Computed values

| Crystal | Space group | expt. | Theory | Remark | Enthalpy of formation [eV atom⁻¹] |
|---|---|---|---|---|---|
| AlW2Hf2C3 | P-3m1 | - | rSCAN | doubtful: it includes the strain energy of another functional's geometry | -0.43 |
| PbZn3Te4 | P3m1 | - | optB88-vdW | - | -0.38 |
| Cd3HgSe4 | Cmmm | - | PET-OMat-S (machine-learned potential) | - | -0.37 |
| B2 AlRu | - | formation enthalpy -124.1 kJ/mol (powder, direct synthesis calorimetry) | DFT-PBE | doubtful: it includes the strain energy of another functional's geometry | -0.61 |